GGA-PBE run on Fe4Ni3 (110) (No. 12), 3.9-Å-thick slab finished: surface energy = 2.10 J/m²
GLLB-SC run on Zn3CdCl8 (R-3m) finished: calculated smallest direct gap = 6.510 eV
GGA-PBE run on LiPN2 (110) (No. 122), 4.8-Å-thick slab finished: electron affinity = 2.85 eV
PBE0@PBE run on GaAlO3 (No. 8), neutral O_i center, simulation box of 30 atoms finished: calculated widest gap near the Fermi level = 5.888 eV, calculated gap between filled and empty levels = 5.888 eV [observed: GaAlO3 (alloy, R-3c): band gap 6.45 eV (film, XPS energy-loss onset)]